DFT results

- MnIrPtAl in F-43m: DFT (PBEsol) volume 13.9 Å³ per atom
- Pt3B2 in R-3c: DFT (r2SCAN) volume 12.3 Å³ per atom
- Ti₂Sn in P6₃/mmc, biaxial ε∥ = -3%, (0001) plane: HSE12 volume 17.0 Å³ per atom [observed: unstrained Ti2Sn (P63/mmc): volume = 17.81 Å³/atom (diffraction)]
- CaGeCl₄ in C2/m: HSE06+BSE binding energy of the lowest direct exciton 0.578 eV, energy of the lowest bright exciton 3.529 eV, refractive index at 589 nm with excitons 2.147
- AlBiO4 in Cmcm: hybrid DFT (HSE06) density 6.909 g/cm³, mean distance to the nearest neighbour 1.901 Å, lattice constant a 5.356 Å, lattice constant b 9.133 Å, lattice constant c 5.895 Å, mean distance from the Bi site to its 4 nearest neighbours 2.003 Å
- CdHgTe₂ in P4̄m2: DFT (PBEsol) highest zone-centre vibration of the computed cell 147.1 cm⁻¹, energy of mixing from CdTe and HgTe in the F-43m structure 4.658 meV/atom
- Na₂AgSn in F4̄3m: PET-OMAD-S (machine-learned potential) longitudinal speed of sound in a polycrystal 3.312 km/s, transverse speed of sound in a polycrystal 1.745 km/s, elastic Debye temperature 208.8 K
- Au₃Cu₅ in Cmmm, 12 GPa: hybrid DFT (HSE06) density of states within about 0.2 eV of the Fermi level 0.215 states/eV per atom
- Ti₂ZnN MAX phase: hybrid DFT (HSE06) volume 13.0 Å³ per atom
- Ba₂SrPbPt₂O₆ in Cm, biaxial ε∥ = +0.8%, (010) plane: SevenNet-l3i5 (machine-learned potential) energy relative to the unstrained cell 1.024 meV/atom, mean in-plane stress, positive in tension 1.205 GPa
- CsSnFBr₂ in P2₁/m, 3 GPa: DFT (r2SCAN) (remark: without LO-TO splitting) top optical phonon 449 cm⁻¹
- ErOF in R-3m: DFT (PBEsol) largest spin moment on one atom 2.874 μB
- Ga₂AlNAs₂ in Cm: DFT (r2SCAN) mean distance from the N site to its 4 nearest neighbours 2.029 Å
- Ga₅AlN₄Sb₂ in Pmm2: DFT (r2SCAN) lowest optical phonon at the zone centre (negative if imaginary) -323.1 cm⁻¹
- In2AlSbAs2 in P3m1: PET-MAD-S 1.6 (machine-learned potential) lowest optical phonon at the zone centre (negative if imaginary) 37.63 cm⁻¹, mean lattice thermal conductivity at 300 K 11.31 W/(m K), lattice thermal conductivity across the c axis at 300 K 12.84 W/(m K), lattice thermal conductivity along the c axis at 300 K 8.258 W/(m K), mean lattice thermal conductivity at 300 K with a single isotope of each element 11.34 W/(m K)
- WO3 in P21/c, +2.4% shear strain between [001] and [010]: DFT (r2SCAN) lowest optical phonon at the zone centre (negative if imaginary) 54.32 cm⁻¹
- Zn₂Si in R3̄m: DFT (PBEsol) resistivity times mean free path, ρλ (along c) 16.29 10⁻¹⁶ Ω m²
- Mg₅S₄Te in I4̄m2: DFT (PBEsol) (remark: without LO-TO splitting) top optical phonon 379 cm⁻¹
- Ag₄TiTe₃S in Cm: hybrid DFT (HSE06) volume 28.0 Å³ per atom
- Ba2LaTaO6 in R-3: r²SCAN+D3(BJ)-ATM (remark: without LO-TO splitting) top optical phonon 790 cm⁻¹
- Sr₂CaSbCl₃ in P4/mmm: DFT (r2SCAN) density 3.108 g/cm³, mean distance to the nearest neighbour 3.032 Å, lattice constant a 6.268 Å, lattice constant c 6.029 Å, mean distance from Cl to its 4 nearest neighbours 3.094 Å
- Na2LaBiTeS3 in Pm: optB88-vdW volume 27.3 Å³ per atom
- Lu₃AgO₆ in P1̄: DFT (r2SCAN) (remark: without LO-TO splitting) top optical phonon 624 cm⁻¹
- Cd₃HgS₄ in R3m: PET-MAD-S 1.6 (machine-learned potential) volume 25.6 Å³ per atom